formula & space group & system & functional & remark & result & observed \\
\hline
awaruite (Ni$_3$Fe) & - & +2.4% biaxial strain in the (001) plane & EAM (force field) & - & minimum optical phonon frequency ω$_{min}$ at the Γ point (imaginary modes negative) 174.5 cm^-1 & - \\
W$_4$C$_2$SiGe & P$\bar{6}$m2 & on the lattice of Ta4C2SiGe & r²SCAN & - & average DOS within approximately ±0.2 eV of the Fermi level 0.491 states/eV per atom & - \\
Ni$_5$AuSn$_6$ & R$\bar{3}$ & at 12 GPa & PET-OMat-S (machine-learned potential) & - & minimum optical phonon frequency ω$_{min}$ at the Γ point (imaginary modes negative) 67.05 cm^-1 & - \\
NbPdZn$_2$ & P4/mmm & - & r²SCAN & - & a-axis lattice constant 2.925 angstrom; lattice parameter c 6.975 angstrom; density ρ 9.183 g cm⁻³; mean nearest-neighbor separation 2.662 angstrom & - \\
CsBaCl$_3$ & P4/mbm & - & rSCAN & doubtful: it includes the strain energy of another functional's geometry & formation energy -2.58 eV atom⁻¹ & - \\
ordered W$_{1.5}$Mo$_{0.5}$Co & Fmm2 & on the lattice of Nb3MoCo2 & r²SCAN & - & mean nearest-neighbor separation 2.545 angstrom; ⟨d$_{NN}$⟩ (W site, 15-fold coordination) 2.949 angstrom & - \\
BaCaPBr & R$\bar{3}$m & - & M11-L & - & calculated E$_g$^dir 2.084 eV & - \\
W$_3$Ge$_5$As & C2 & on the lattice of Ta3Ge5As & PBEsol & - & average DOS within approximately ±0.2 eV of the Fermi level 0.403 states/eV per atom & - \\
Rh$_2$CoAl$_3$ & P$\bar{3}$m1 & - & PBEsol & - & room-temperature resistivity 4.5 μΩ-cm & - \\
Sc$_5$Co$_4$Fe & P4/mmm & - & r²SCAN & - & minimum optical phonon frequency ω$_{min}$ at the Γ point (imaginary modes negative) 67.82 cm^-1 & - \\
TiNiGe & P$\bar{6}$2m & - & LDA & - & formation energy -0.73 eV atom⁻¹ & - \\
AgCuAl$_2$S$_4$ & I$\bar{4}$2m & - & HISS & without LO-TO splitting & maximum zone-center phonon frequency (no LO-TO splitting) 472 cm^-1 & - \\
Cd$_3$HgSTe$_3$ & P3m1 & -1.5% uniaxial strain along [11-20] & PBEsol & - & minimum optical phonon frequency ω$_{min}$ at the Γ point (imaginary modes negative) 19.46 cm^-1 & - \\
ScZrIr$_2$ & P4/mmm & - & r2SCAN+rVV10 & - & average DOS within approximately ±0.2 eV of the Fermi level 0.503 states/eV per atom; average v$_F$ 4.820 10⁵ m/s & - \\
beta-cristobalite-type GeO$_2$ & I$\bar{4}$2d & +1% biaxial strain in the (001) plane & PBEsol & - & minimum optical phonon frequency ω$_{min}$ at the Γ point (imaginary modes negative) 145.3 cm^-1; orientation-averaged phonon thermal conductivity at 300 K 9.766 W m-1 K-1; κ$_{ph}$(300 K) perpendicular to the c axis 11.15 W m-1 K-1; lattice thermal conductivity parallel to c (300 K) 6.994 W m-1 K-1; mean phonon thermal conductivity κ$_{ph}$ at 300 K, excluding phonon-isotope scattering 9.894 W m-1 K-1 & GeO2 (P42/mnm): thermal conductivity 52.9 W/(m K) (film, 1100 nm, along c, 300 K, time-domain thermoreflectance) \\
NiAs-type SnCu & - & -1% biaxial strain in the (0001) plane & PET-MAD-S 1.6 (machine-learned potential) & - & volume 18.4 A^3/atom & unstrained SnCu (P63/mmc): volume 19.33 Å³/atom (diffraction) \\
ScGaAl$_2$N$_4$ & Pm & - & r²SCAN & - & volume 11.6 A^3/atom & - \\
RbNaHgF6 & P312 & - & r²SCAN & - & a-axis lattice constant 5.833 angstrom; density ρ 4.033 g cm⁻³; mean nearest-neighbor separation 2.184 angstrom & - \\
Mg$_2$CdZnO$_4$ & P$\bar{4}$m2 & - & optPBE-vdW & - & isotropic shear modulus μ (Hill approximation) 35.19 GPa; VRH Young's modulus 95.59 GPa; C11 180.5 GPa; C12 56.74 GPa; C13 100.8 GPa & - \\
Li2CdSnBr6 & R3 & -1.5% biaxial strain in the (10-10) plane & rev-vdW-DF2 & - & volume 27.3 A^3/atom & - \\
CdIn$_4$P$_4$Se & R3m & - & r2SCAN+SOC & doubtful: it includes the strain energy of another functional's geometry & formation energy -0.44 eV atom⁻¹ & - \\
MgZnSSe & P63mc & - & r²SCAN & - & minimum optical phonon frequency ω$_{min}$ at the Γ point (imaginary modes negative) 38.59 cm^-1; orientation-averaged phonon thermal conductivity at 300 K 14.94 W m-1 K-1; κ$_{ph}$(300 K) perpendicular to the c axis 17.14 W m-1 K-1; lattice thermal conductivity parallel to c (300 K) 10.52 W m-1 K-1; mean phonon thermal conductivity κ$_{ph}$ at 300 K, excluding phonon-isotope scattering 15.67 W m-1 K-1 & - \\
Zn$_4$Cd$_2$Te$_5$Se & Cm & - & GW (G0W0 from HSE06) & - & calculated bandgap energy 2.01 eV & - \\
ZrRhNiIn & F-43m & - & HSE06 & - & calculated bandgap energy 0.00 eV & - \\
ZnGa2Te4 & P-42m & - & DD-r2SCANH & - & calculated E$_g$^dir 1.532 eV & ZnGa2Te4 (defect chalcopyrite, I-4): band gap 1.35 eV (298 K, structure uncertain) \\
SeO$_2$ & P4$_2$/mbc & - & r2SCAN+D3(BJ) & - & formation energy -0.73 eV atom⁻¹ & formation enthalpy -226 kJ/mol \\
SrCa$_4$CdTe$_6$ & C2/m & - & rev-vdW-DF2 & doubtful & effective mass of electrons 0.81 m0 & - \\
K$_2$SeO$_3$ & P$\bar{3}$m1 & - & r²SCAN & - & mean high-frequency relative permittivity 2.505; orientationally averaged refractive index in the long-wavelength limit 1.583; birefringence n$_∥$ − n$_⊥$ relative to the optic axis -0.054 & - \\
MgCd2HgSe4 & P3m1 & - & PBEsol & - & C33 77.84 GPa; C44 12.56 GPa; polycrystalline Poisson's ratio ν (Hill average) 0.369; longitudinal sound velocity v$_l$ (polycrystalline) 3.493 km s⁻¹; S-wave velocity of the polycrystalline material 1.593 km s⁻¹; θ$_D$^el 176.4 K & - \\
HfAuIn & F$\bar{4}$3m & - & PBEsol & - & polycrystalline Poisson's ratio ν (Hill average) 0.300; longitudinal sound velocity v$_l$ (polycrystalline) 4.044 km s⁻¹; S-wave velocity of the polycrystalline material 2.163 km s⁻¹; θ$_D$^el 257.5 K & - \\
CaIrPd & Imma & - & PET-OMAD-S (machine-learned potential) & - & isotropic shear modulus μ (Hill approximation) 59.22 GPa; VRH Young's modulus 155.3 GPa; polycrystalline Poisson's ratio ν (Hill average) 0.311; longitudinal sound velocity v$_l$ (polycrystalline) 4.532 km s⁻¹; S-wave velocity of the polycrystalline material 2.373 km s⁻¹; θ$_D$^el 302.5 K & - \\
Ga$_2$InSb$_2$ & P$\bar{3}$m1 & - & OFR2 & - & volume 26.5 A^3/atom & - \\